Simulation summary

DFT (r2SCAN) run on tetragonal Cr2Rh3Zn (space group No. 123) finished: bulk modulus B0 = 194 GPa
PET-OMAD-S (machine-learned potential) run on orthorhombic TiTaMo2 (space group No. 63) finished: bulk modulus B0 = 186 GPa
PET-OMat-S (machine-learned potential) run on ZrTiCuAu3 (space group Imm2) finished: bulk modulus B0 = 140 GPa
r2SCAN+D3(BJ) run on Hf4SeSTe6 (space group P3m1) finished: bulk modulus B0 = 27 GPa
PET-MAD-S 1.6+D3(BJ) (machine-learned potential) run on chalcopyrite In0.5Ga0.5Sb finished: bulk modulus B0 = 47 GPa
PET-OMat-S (machine-learned potential) run on tetragonal Sc3VRu4 (space group No. 123) finished: bulk modulus B0 = 157 GPa
DFT (r2SCAN) run on Fe5Pd (space group P2/m) finished: bulk modulus B0 = 173 GPa
PET-OMat-S (machine-learned potential) run on tetragonal Hf4VN4 (space group No. 87) finished: bulk modulus B0 = 211 GPa
DFT (PBEsol) run on tetragonal Hf2TiNbN4 (space group No. 119) finished: bulk modulus B0 = 295 GPa
MACE-MPA-0 (machine-learned potential) run on NaBaSrO6I (space group F-43m) finished: bulk modulus B0 = 78 GPa
rigid-ion Morse (force field) run on SnSiO4 (space group P63mc) finished: bulk modulus B0 = 98 GPa
PET-OMat-S (machine-learned potential) run on orthorhombic Cd3HgSe2S2 (space group No. 38) finished: bulk modulus B0 = 48 GPa
PET-OMAD-S (machine-learned potential) run on Cs2ZnCdAs2 (space group P-4m2) finished: bulk modulus B0 = 21 GPa
DFT (PBEsol) run on hexagonal Ba2Ag3In6 (space group No. 189) finished: bulk modulus B0 = 48 GPa
MACE-MPA-0 (machine-learned potential) run on orthorhombic HfGeO4 (space group No. 18) finished: bulk modulus B0 = 185 GPa; vs experiment: HfGeO4 (I41/a): bulk modulus = 242 GPa (high-pressure angle-dispersive powder X-ray diffraction)
PET-OMat-S (machine-learned potential) run on hexagonal TaCu2 (space group No. 191) finished: bulk modulus B0 = 170 GPa
DFT (PBEsol) run on rhombohedral CoCu4 (space group No. 166) finished: bulk modulus B0 = 181 GPa
SevenNet-0+D3(BJ) (machine-learned potential) run on Ba3HfSn2O9 (space group P-3m1) finished: bulk modulus B0 = 148 GPa
MACE-MPA-0 (machine-learned potential) run on orthorhombic BaGa2Te4 (space group No. 66) finished: bulk modulus B0 = 19 GPa
MACE-MPA-0 (machine-learned potential) run on orthorhombic Pd5Ni4 (space group No. 71) finished: bulk modulus B0 = 171 GPa
DFT (PBEsol) run on tetragonal LaFeIrSi2 (space group No. 119) finished: bulk modulus B0 = 146 GPa
PET-OMat-S (machine-learned potential) run on Zr4InSiC2 (space group P-6m2) finished: bulk modulus B0 = 123 GPa
PET-OMat-S (machine-learned potential) run on orthorhombic Co3NiCu3 (space group No. 44) finished: bulk modulus B0 = 170 GPa
DFT (PBEsol) run on rhombohedral CaFe2BiO6 (space group No. 146) (remark: doubtful) finished: bulk modulus B0 = 146 GPa